DFT results

At the r2SCAN level, PaSbO5 (C2/c, #15) shows a density of 7.25 g/cm3, a formation energy with respect to competing phases of -70 meV/atom and a cohesive energy of 5.96 eV atom⁻¹.
According to r²SCAN+rVV10, diaspore (aluminium oxyhydroxide) has a ΔH_f of -2.55 eV atom⁻¹. When it is measured, the formation enthalpy is -2000 kJ/mol for Al2O3(H2O) (diaspore, 298 K).
At the r²SCAN+rVV10 level, the (001) surface of In31ZrTe16S32 (Cm) shows a surface energy γ of 0.49 J/m².
According to r2SCAN, a (1 0 0)-oriented ZnK2GeO4 surface (Pca21, #29) has a surface energy γ of 0.74 J/m².
According to r2SCAN, Mg2Ca2As3 (C2/m, #12) has a volume of 23.7 Å^3/atom.
According to r²SCAN+rVV10, SnIn2Se4 (Fddd, #70) has a magnetic moment of 0.00 μB per atom.
At the r²SCAN+U level, MoNi16Sr15O48 (P1, #1) (remark: the magnetic order is undecided) shows a largest atom-resolved magnetic moment of 1.66 Bohr magnetons, a spontaneous magnetization of 0.05 T and an energy gain of the FM state over the most stable alternative spin configuration of 0.0 meV per magnetic atom.
At the HSE06 level, CuLuS2 (P3m1, #156) shows a magnetic moment of 0.00 μB per atom.
At the r2SCAN level, ZrGd3O (Pm-3m, #221) shows a magnetic moment of 0.00 μB per atom.
At the RPA, on RPBE's structures level, a (0 0 1)-oriented In3Rh4Nb surface (I4/mmm, #139) shows a ΔE_ads of OH at the RPA level of -0.06 eV, a RPA adsorption energy of O of 0.81 eV and a ΔE_O* − ΔE_OH* at the RPA level of 0.87 eV.
According to r²SCAN+U, cesium manganate (Pnma, #62) has a density of 4.32 g/cm3 and a formation energy with respect to competing phases of -48 meV/atom.
According to RPBE, Bi3In5 (I4/mcm, #140) (remark: −0.43 eV on another face) has an E_ads(CO) − E_ads(COOH) (RPBE) of -0.17 eV.
At the r²SCAN+U+rVV10 level, Fe8MgCa4O17 (P1, #1) shows a shear elastic modulus of 67 GPa and a tensile modulus of 176 GPa.
At the r2SCAN level, a dilute He solute in TiFe (Pm-3m) shows an E_sol(He_Fe) of 3.44 eV, a ΔH_sol(He on Fe site) at saturation of 3.44 eV, a He_Fe defect relaxation volume ΔV_rel of 0.4 Å3 and a solute–vacancy binding energy of He substituting for Fe of 0.75 eV.
According to an optimally tuned hybrid with spin-orbit coupling, tetragonal TlInSe2 (I4/mcm) has a calculated bandgap of 1.07 eV. In experiments on it, the band gap is 1.12 eV (thermal gap from electrical transport).
According to r²SCAN+rVV10, Sn2HgPr (P4/mmm, #123) has a shear elastic modulus of 23 GPa and a tensile modulus of 62 GPa.